First-principles data

Within PET-OMAD-S (machine-learned potential), rhombohedral Ag1 S2 Sc1 in R-3m (remark: without LO-TO splitting) is found to have a highest zone-center phonon of 393 cm-1.
monoclinic Br1 Fr1 I2 Na2 in Cm was studied in HSE06 hybrid DFT, where its theoretical smallest direct gap equals 4.122 eV.
Within DFT (PBEsol), YMo2Si2C in P4/mmm is found to have a formation energy of -0.51 eV/atom.
Within DFT (PBEsol), tetragonal C1 Co1 Mg1 Ni2 in P4/mmm is found to have a density of states within about 0.4 eV of the Fermi level of 0.645 states/eV per atom, a highest zone-centre vibration of the computed cell of 814.4 cm⁻¹ and an energy of mixing from Co3MgC and Ni3MgC in the Pm-3m structure of -9.152 meV/atom.
stannite Cu2CdSiTe4 in I-42m (-1% uniaxial strain along [100]) was studied in sX-LDA, where its volume equals 27.5 Å³/atom.
Within WC, rhombohedral As1 Ga1 P1 Sb1 in R3m is found to have a density of states within about 0.2 eV of the Fermi level of 0.104 states/eV per atom.
Within DFT (PBEsol), K3Na6As2P in Immm (remark: doubtful) is found to have a mean electronic relative permittivity of 7.880 and a long-wavelength refractive index (mean over directions) of 2.807.
Within HSE06 hybrid DFT, trigonal Cs1 F6 Ge1 Li1 in P312 (+1.5% biaxial strain in the (0001) plane) is found to have a theoretical smallest direct gap of 8.491 eV, an energy relative to the unstrained cell of 1.192 meV/atom and a mean in-plane stress, positive in tension of 0.725 GPa.
Within MACE-MPA-0 (machine-learned potential), TiPtCu in P4/nmm is found to have a volume of 15.0 Å³/atom.
Ta3V3CN2 in P3m1 was studied in PET-OMAD-S (machine-learned potential), where its lowest optical phonon at the zone centre (negative if imaginary) equals 45.71 cm⁻¹.
Within HSE06 hybrid DFT, cubic Ir3 Sc1 in Pm-3m (on the lattice of TiIr3) is found to have a lowest optical phonon at the zone centre (negative if imaginary) of 149.7 cm⁻¹.
monoclinic ordered Sc0.25In0.5Al0.25N in P2/m was studied in RPA@r2SCAN (remark: doubtful: it includes the strain energy of another functional's geometry), where its formation energy equals -0.71 eV/atom.
Within DFT (PBEsol), orthorhombic ordered In2S2Te0.5Se0.5 in Imm2 is found to have a volume of 30.8 Å³/atom.
Sr2CoZnO2Se2 in P3m1 (-1.5% uniaxial strain along [11-20]) was studied in BLYP (remark: not the ground state), where its largest spin moment on one atom equals 2.430 μB.
tetragonal Pt2 Ta1 in I4/mmm was studied in HSE06 hybrid DFT, where its density of states within about 0.2 eV of the Fermi level equals 0.295 states/eV per atom, its mean Fermi velocity equals 6.604 10⁵ m/s, its shear modulus (Hill average) equals 85.67 GPa, its Young's modulus (Hill average) equals 232.9 GPa, its elastic constant C11 equals 335.3 GPa and its elastic constant C12 equals 292.5 GPa.
Within HSE06 hybrid DFT, rhombohedral C1 Ge3 Nb1 Si3 in R3m is found to have a volume of 18.8 Å³/atom.
Within r2SCAN meta-GGA, cubic Fr2 I6 K1 Sc1 in Fm-3m (on the lattice of Fr2KYI6) (remark: without LO-TO splitting) is found to have a highest zone-center phonon of 196 cm-1.
trigonal C3 Mo1 Nb1 Ta1 in P-3m1 was studied in DFT-LDA, where its volume equals 10.5 Å³/atom.
Within HSE06 hybrid DFT, tetragonal Fe1 S4 Ti4 in I4/m is found to have a theoretical band gap of 0.00 eV.
Pt4Al3Ge in Pm was studied in DFT (PBEsol), where its mean distance from Ge to its 6 nearest neighbours equals 2.567 Å and its mean distance from Al to its 6 nearest neighbours equals 2.559 Å.
Within MS-PBEl, Li3N in Pm-3m (+1.5% uniaxial strain along [001]) is found to have a volume of 14.8 Å³/atom. Experiment gives unstrained Li3N (P6/mmm) a volume of 11.36 Å³/atom (diffraction).
Within HSE06 hybrid DFT, In2At3 in I41/amd is found to have a volume of 41.6 Å³/atom.
Within PBEsol+SOC, rhombohedral F6 Ni1 Pt1 in R-3 is found to have a largest spin moment on one atom of 1.608 μB and a largest orbital moment on one atom, in size of 0.108 μB.
Within r2SCAN+D3(BJ), triclinic Au1 Cl6 Zr1 in P-1 is found to have a density of 4.138 g/cm³, a mean distance to the nearest neighbour of 2.422 Å, a lattice constant a of 5.995 Å, a lattice constant b of 6.446 Å, a lattice constant c of 6.616 Å and a mean distance from the Cl site to its first shell of neighbours of 2.464 Å.
tetragonal N2 O1 Si1 Ti1 in I4mm was studied in r2SCAN meta-GGA, where its density equals 3.236 g/cm³, its mean distance to the nearest neighbour equals 1.760 Å, its lattice constant a equals 3.565 Å, its lattice constant c equals 9.689 Å and its mean distance from the Si site to its 5 nearest neighbours equals 1.819 Å.
orthorhombic P2 Se5 in Fdd2 was studied in MS0, where its electron effective mass equals 0.87 m_e.
Within r2SCAN meta-GGA, LaZrN2 in R-3m (on the lattice of YZrN2) is found to have a density of states within about 0.2 eV of the Fermi level of 0.224 states/eV per atom, a mean Fermi velocity of 8.386 10⁵ m/s, a Drude plasma energy (mean over directions) of 5.848 eV, a Drude plasma energy (in the basal plane) of 5.572 eV, a Drude plasma energy (along c) of 6.364 eV and a resistivity times mean free path, ρλ (mean over directions) of 12.74 10⁻¹⁶ Ω m².
Within HSE06+D3, HfPtS4 in P-3m1 (+1% biaxial strain in the (0001) plane) (remark: without LO-TO splitting) is found to have a highest zone-center phonon of 349 cm-1.
Within DFT (PBEsol), monoclinic Br2 Cl2 K1 Pd1 Rb1 in P2/m is found to have an electron effective mass of 0.84 m_e.
Sr2MgIn3 in Cm was studied in MACE-MPA-0 (machine-learned potential), where its shear modulus (Hill average) equals 18.62 GPa, its Young's modulus (Hill average) equals 46.09 GPa, its Poisson's ratio (Hill average) equals 0.237, its longitudinal speed of sound in a polycrystal equals 3.300 km/s, its transverse speed of sound in a polycrystal equals 1.937 km/s and its elastic Debye temperature equals 205.0 K.
orthorhombic Ge1 Ni2 Sc2 in Immm was studied in DFT (PBEsol), where its bulk modulus equals 127 GPa.
Within optPBE-vdW, hexagonal K1 O2 Y1 in P63/mmc is found to have a theoretical smallest direct gap of 4.192 eV.